- Si (space group C2/m), +1.6% biaxial strain in the (001) plane, other dimensions held: r²SCAN (remark: without LO-TO splitting) ω$_{max}$(Γ) 529 1/cm [experiment: unstrained Si (diamond cubic, Fd-3m): highest zone-centre phonon = 520 cm⁻¹ (single crystal, micro-Raman)]
- Cd$_3$SSe$_2$ (space group P$\bar{3}$m1): GGA-PBEsol average volume per atom 21.5 Å3/atom
- SnSiC2 (space group P-4m2): B3LYP calculated E$_g$ (direct) 3.440 eV
- Mg$_5$Hg$_3$S$_4$Se$_4$ (space group R3m): PET-OMAD-S (machine-learned potential) average volume per atom 25.3 Å3/atom
- Ru (space group Im-3m): GGA-PBEsol D(E) averaged from about 0.2 eV below to about 0.2 eV above E$_F$ 1.849 states/eV per atom, mean magnitude of the group velocity on the Fermi surface 3.849 10⁵ m/s
- TaW (space group Cmmm): GGA-PBE crystal density 17.79 g/cm3, nearest-neighbor distance averaged over all atoms 2.790 Å, unit cell dimension a 3.240 Å, cell length b 4.625 Å, cell parameter along the c axis 4.544 Å, smallest separation between any tungsten atom and another atom 2.790 Å
- Rb$_2$Sn$_2$O$_3$ (space group R$\bar{3}$m): GLLB-SC calculated E$_g$ (direct) 2.666 eV
- Ti$_6$AlSiC$_4$ (space group P$\bar{6}$m2): GGA-PBEsol calculated energy band gap 0.00 eV